DFT results

When KRbLaYS4 [P2/m, no. 10] is calculated with MACE-MPA-0 (machine-learned potential), the atomic volume is 28.9 Å³/atom. When scheelite-type calcium molybdenum oxide [I4_1/a, no. 88] is calculated with LDA, the atomic volume is 12.1 Å³/atom. As measured, CaMoO4 (I41/a) has a volume of 12.98 Å³/atom (diffraction). When ScInAl2O6 [P-3m1, no. 164] is calculated with PBEsol, the atomic volume is 10.6 Å³/atom. We ran HSE06 on zinc-blende gallium(III) antimonide [F-43m, no. 216] and found that its atomic volume is 28.9 Å³/atom.